Calculated properties

Crystal  Space group  Case  observed  Functional  Result
Bi₂Ti₂O₇ (bismuth titanium oxide)  C2/m, monoclinic  -  Bi2Ti2O7 (pyrochlore, Fd-3m): band gap 2.8 eV (approximate)  r2SCAN  computed direct gap Eg,dir 3.194 eV
Sr₄CaTe₅ (strontium calcium telluride)  I4/mmm, tetragonal  -  -  r2SCAN  computed direct gap Eg,dir 2.177 eV
CsICl₆  R3̄m, rhombohedral  -  -  HSEsol  computed direct gap Eg,dir 3.079 eV
Na₂ThAs₂ (sodium thorium arsenide)  P3̄m1, trigonal  (101̄1) slab, 10.3 Å slab  -  HISS  computed direct gap Eg,dir 0.641 eV
WSTe  P63mc  -  -  optB88-vdW  computed direct gap Eg,dir 1.397 eV
Cs₂PtH₄ (cesium platinum hydride)  P4₂/mnm, tetragonal  (100) slab, 6.1 Å slab  -  HSE12s  computed direct gap Eg,dir 3.989 eV
RbIn₄I₅ (rubidium indium iodide)  I4/m, tetragonal  (110) slab, 7.7 Å slab  -  LDA  computed direct gap Eg,dir 2.210 eV
MoSTe  Pmmn, orthorhombic  ultrathin sheet, layer count 1  -  HSE06+D3  computed direct gap Eg,dir 1.772 eV
Sr₅O₄ (strontium oxide)  I4/m, tetragonal  -  -  HISS+SOC  computed direct gap Eg,dir 1.642 eV; directional harmonic mean hole mass ⟨1/mh*⟩⁻¹ 0.625 m_e
Pb3SeTe2  Pmmn  -  -  HSE06  computed direct gap Eg,dir 0.990 eV
BaAuSbTe3  P21/m  (010) surface, 4.4 Å film  -  HSE06  computed direct gap Eg,dir 1.449 eV
AuCuGa2O4  P-6m2  (11-20) surface, 4.5 Å film  -  PBEsol  computed direct gap Eg,dir 0.359 eV
YSc₂N₃ (yttrium scandium nitride)  Pmmn, orthorhombic  (100) slab, 6.5 Å slab  -  HISS  computed direct gap Eg,dir 2.322 eV
Sr2HgAsSb  Cmc21  -  -  HSEsol  computed direct gap Eg,dir 0.380 eV
In₄GaNAs₄  I4̄, tetragonal  -  -  HSE06  computed direct gap Eg,dir 0.367 eV
Hg₃ZnS₄ (mercury zinc sulfide)  Cm, monoclinic  (010) slab, 8.1 Å slab  -  HISS+SOC  computed direct gap Eg,dir 2.252 eV
MgCuP (magnesium copper phosphide)  P6₃mc, hexagonal  -  -  HSE06  computed direct gap Eg,dir 1.224 eV; directional harmonic mean hole mass ⟨1/mh*⟩⁻¹ 0.271 m_e
IrPTe  P213  (001) surface, 6.0 Å film  -  SG4  computed direct gap Eg,dir 0.471 eV
Mg2CdZn2Se5  Imm2  (100) surface, 4.1 Å film  -  r2SCAN+D3(BJ)  computed direct gap Eg,dir 3.040 eV
Mg-Hf-Ni-Bi compound MgHfNi₂Bi₂  I4̄2d, tetragonal  (110) slab, 6.5 Å slab  -  HISS  computed direct gap Eg,dir 0.218 eV
Ga₅P₂Sb₃  Imm2, orthorhombic  (100) slab, 4.1 Å slab  GaP0.40Sb0.60 (alloy, zinc blende, F-43m): band gap 1.04 eV (film, 300 K, spectroscopic ellipsometry)  r2SCAN  computed direct gap Eg,dir 1.732 eV
InGa2TeSe2  Cm  sheet, 1 layer  -  r2SCAN+D3(BJ)  computed direct gap Eg,dir 1.667 eV
SnPtO₄ (tin platinum oxide)  I4₁md, tetragonal  (110) slab, 9.3 Å slab  -  PBEsol  computed direct gap Eg,dir 0.293 eV
Al₂Se₃ (aluminum selenide)  Imm2, orthorhombic  (110) slab, 7.3 Å slab  bulk Al2Se3 (wurtzite, P63mc): band gap 3.1 eV (298 K)  GW (G0W0 from r2SCAN)  computed direct gap Eg,dir 4.524 eV
SrMgGe (strontium magnesium germanide)  Pnma, orthorhombic  (100) slab, 7.8 Å slab  -  HISS  computed direct gap Eg,dir 0.310 eV
scheelite-type LiScF₄  -  (001) slab, 5.0 Å slab  -  r2SCAN+rVV10  computed direct gap Eg,dir 7.418 eV
CdHg₄S₅ (cadmium mercury sulfide)  Cm, monoclinic  (010) slab, 8.3 Å slab  -  HSEsol  computed direct gap Eg,dir 1.646 eV
Sr2AlBiO6  I4/m  (100) surface, 11.1 Å film  -  HISS  computed direct gap Eg,dir 2.435 eV
LaYS₃ (lanthanum yttrium sulfide)  P2₁/m, monoclinic  -  -  HSE06  computed direct gap Eg,dir 1.732 eV
Rb₂PdH₄ (rubidium palladium hydride)  P4₂/mnm, tetragonal  (100) slab, 11.6 Å slab  -  r2SCAN  computed direct gap Eg,dir 3.210 eV
GaSF  P3m1, trigonal  -  -  LDA  computed direct gap Eg,dir 3.173 eV
SrAu₂SnSe₄ (strontium gold tin selenide)  I222, orthorhombic  (010) slab, 11.8 Å slab  -  HSE06  computed direct gap Eg,dir 1.491 eV